At the PBEsol level, PdIn (space group No. 221) shows a mass per unit volume of 10.70 g/cc, an avg. NN distance r$_{NN}$ of 2.815 Å, a lattice parameter a of 3.250 Å and an avg. NN distance at the Pd site (8 neighbors) of 2.815 Å. Experimentally, PdIn (Pm-3m) has a = 3.243 Å.

At the PBEsol level, CSiGe$_2$ (space group No. 115) shows a mass per unit volume of 4.726 g/cc, an avg. NN distance r$_{NN}$ of 2.141 Å, a lattice parameter a of 3.557 Å, a cell length c of 5.148 Å and an avg. NN distance at the C site (4 neighbors) of 2.081 Å.

At the PBEsol level, YAg$_2$Al (space group No. 225) shows a mass per unit volume of 7.205 g/cc, an avg. NN distance r$_{NN}$ of 2.917 Å, a lattice parameter a of 6.736 Å and an avg. NN distance at the Y site (8 neighbors) of 2.917 Å.

According to PBEsol, Al (aluminum) has a mass per unit volume of 2.770 g/cc, an avg. NN distance r$_{NN}$ of 2.839 Å, a lattice parameter a of 4.014 Å and an avg. NN distance at the Al site (12 neighbors) of 2.839 Å. Experiment gives Al (Fm-3m) a density of 2.71 g/cm³ (fcc, 293 K) and a = 4.049 Å (cubic).

At the PBEsol level, elpasolite cesium sodium yttrium fluoride shows a mass per unit volume of 4.485 g/cc, an avg. NN distance r$_{NN}$ of 2.385 Å, a lattice parameter a of 8.996 Å and an avg. NN distance at the Y site (6 neighbors) of 2.165 Å. When Cs2NaYF6 (Fm-3m) is measured, a = 9.057 Å (powder X-ray diffraction).

According to PBEsol, defect chalcopyrite zinc gallium telluride has a mass per unit volume of 5.734 g/cc, an avg. NN distance r$_{NN}$ of 2.635 Å, a lattice parameter a of 5.930 Å, a cell length c of 11.78 Å and an avg. NN distance at the Te site (3 neighbors) of 2.638 Å. In the lab, ZnGa2Te4 (I-4) shows a density of 5.67 g/cm³ (defect chalcopyrite, structure type marked uncertain) and a = 5.937, c = 11.87 Å (defect chalcopyrite, 298 K, structure assignment uncertain).

According to PBEsol, zinc aluminate spinel (space group No. 227) has a mass per unit volume of 4.587 g/cc, an avg. NN distance r$_{NN}$ of 1.922 Å, a lattice parameter a of 8.098 Å and a Zn–neighbour distance averaged over the 4 closest atoms of 1.950 Å. Experimentally, it has a density of 4602 kg/m³ (gahnite, 293 K) and a = 8.086 Å (spinel, X-ray diffraction).

At the PBEsol level, Li$_2$InGaTe$_4$ (space group No. 82) shows a mass per unit volume of 4.764 g/cc, an avg. NN distance r$_{NN}$ of 2.672 Å, a lattice parameter a of 6.366 Å, a cell length c of 12.19 Å, a Ga–neighbour distance averaged over the 4 closest atoms of 2.623 Å and an In–neighbour distance averaged over the 4 closest atoms of 2.795 Å.